Simulation summary

- tetragonal ordered ZnSe0.5Te0.5 (P-4m2), +1% isotropic strain within the (100) plane: PBE0 computed smallest direct gap 2.526 eV [measured: unstrained ZnSe0.5Te0.5 (alloy, F-43m): band gap = 2.3 eV]
- trigonal BiNb2SbS4 (P-3m1), fixed BiNb2AsS4 cell: GGA-PBE computed band gap 0.0 eV
- orthorhombic FeB (Pnma), +2.4% [010] uniaxial strain: RPBE density of states within about 0.2 eV of the Fermi level 0.785 states/eV per atom, spin polarisation near the Fermi level -77.43 %, largest spin moment on one atom 1.166 μB [measured: unstrained FeB (Pnma): ordered moment = 1.1 μB (for Fe, 4 K, magnetisation)]
- hexagonal V3Sb2Se3 (P-62m), uniaxially strained by +2.4% along [0001], zero transverse strain: GGA-PBEsol mean distance to the nearest neighbour 2.564 Å, shortest distance from Se to its first shell of neighbours 2.469 Å, longest distance from Se to its first shell of neighbours 2.481 Å
- ilmenite-type MgSnO3 (R-3): GGA-PBEsol hole mass (harmonic mean over directions) 1.856 m_e
- monoclinic FeNbTe4 (Pm), +3% isotropic strain within the (001) plane: rev-vdW-DF2 (remark: doubtful) energy relative to the unstrained cell 12.64 meV/atom
- zinc blende InSb: GGA-PBEsol shear modulus (Hill average) 20.68 GPa, Young's modulus (Hill average) 53.38 GPa, elastic constant C11 60.97 GPa, elastic constant C12 33.34 GPa, elastic constant C44 27.09 GPa, Poisson's ratio (Hill average) 0.291 [measured: shear modulus = 22.1 GPa (isotropic average of measured elastic constants), Young's modulus = 61.9 GPa (zincblende, isotropic polycrystal average), C11 = 64.7 GPa (single crystal, 298 K), C12 = 36.7 GPa (single crystal, 298 K, adiabatic), C44 = 30.2 GPa (cubic ZnS structure), Poisson's ratio = 0.27 (sphalerite)]
- tetragonal SrBaHf2O6 (P4/mmm), fixed SrPbHf2O6 cell: GGA-PBEsol bulk modulus 188 GPa
- trigonal Sr3ZrTi2O9 (P-3m1), +0.75% [11-20]/[0001] shear strain: GGA-PBEsol mean distance to the nearest neighbour 2.115 Å, shortest distance from Zr to its first shell of neighbours 2.048 Å, longest distance from Zr to its first shell of neighbours 2.058 Å
- B11 ZrAg, -0.5% isotropic strain within the (100) plane: EAM (force field) energy relative to the unstrained cell 0.094 meV/atom, mean in-plane stress, positive in tension -0.148 GPa
- InGaSSe (P3m1), +2.4% biaxial strain in the (0001) plane, other dimensions held: PBE+D3(BJ) computed smallest direct gap 0.374 eV
- cubic Ta6AgAl (Pm-3), +1.5% isotropic strain within the (001) plane: EAM (force field) energy relative to the unstrained cell 7.909 meV/atom, mean in-plane stress, positive in tension 4.463 GPa
- Ta2W2Mo3 (C2/m), -2.4% biaxial strain in the (001) plane: GGA-PBEsol density of states within about 0.2 eV of the Fermi level 0.465 states/eV per atom, energy relative to the unstrained cell 23.73 meV/atom, mean in-plane stress, positive in tension -9.759 GPa
- L10 TiGa: GGA-PBE lowest optical phonon at the zone centre (negative if imaginary) 190.3 cm⁻¹
- antifluorite Li2Se: GGA-PBE volume 18 Å³ per atom [measured: volume = 18.05 Å³/atom (diffraction)]
- monoclinic CdSe2O5 (C2/c): PBE+D3(BJ) mean electron mass 0.86 electron masses
- Au2NiAg (F-43m): GGA-PBE lowest optical phonon at the zone centre (negative if imaginary) 104.0 cm⁻¹
- GeSb2Se2Te2 (R-3m): GGA-PBEsol volume 26 Å³ per atom
- trigonal Ag2CuIn (P3m1): PET-MAD-S 1.6 (machine-learned potential) lowest optical phonon at the zone centre (negative if imaginary) 34.60 cm⁻¹
- tetragonal La2ScAlO6 (P4/mmm), fixed La2FeAlO6 cell: GGA-PBE computed smallest direct gap 2.735 eV
- tetragonal SrTiO3 (P4mm): GGA-PBEsol density 5.175 g/cm³, mean distance to the nearest neighbour 2.072 Å, lattice constant a 3.886 Å, lattice constant c 3.899 Å, mean distance from the Sr site to its 8 nearest neighbours 2.728 Å [measured: SrTiO3 (Pm-3m): density = 5.123 g/cm³ (298 K)]
- rutile WO2 (P4_2/mnm), -2% isotropic strain within the (110) plane: GGA-PBEsol density of states within about 0.2 eV of the Fermi level 0.217 states/eV per atom, mean in-plane stress, positive in tension -18.04 GPa
- orthorhombic ordered Ta0.5Nb0.5P (Imm2), +3% [010] uniaxial strain: r²SCAN volume 16 Å³ per atom
- Ba3SO6, nanosheet: GGA-PBE electron affinity 1.4 eV
- trigonal GaInNSb (P3m1): rVV10 density of states within about 0.4 eV of the Fermi level 0.284 states/eV per atom
- grattarolaite (Fe3PO7), +2.4% biaxial strain in (0001), no Poisson relaxation: GGA-PBE (remark: not the ground state) net moment 1.4 μB per atom
- monoclinic In2GaAlO6 (Cm), +1.6% [010] uniaxial strain: HSE06@PBE computed smallest direct gap 3.212 eV
- HfGe2N4 (Pm): GGA-PBE density 6.407 g/cm³, mean distance to the nearest neighbour 1.891 Å, lattice constant a 8.201 Å, lattice constant b 3.227 Å, lattice constant c 8.269 Å, β of the conventional cell 115.9 °
- kesterite-type MgCu2SnS4, +1.5% [001] uniaxial strain: optB88-vdW mean electron mass 0.10 electron masses
- orthorhombic TaVCSn (Pmm2): GGA-PBE energy of formation 0.7 eV per atom
- trigonal Li2CaSiO4 (P3_121), +1.2% [0001] uniaxial strain: PET-OMat-S (machine-learned potential) volume 11 Å³ per atom [measured: unstrained Li2CaSiO4 (I-42m): volume = 10.33 Å³/atom (diffraction)]
- rhombohedral Li2TaNbO6 (R-3), +2% biaxial strain in (0001), no Poisson relaxation: PBE0@PBE computed smallest direct gap 5.488 eV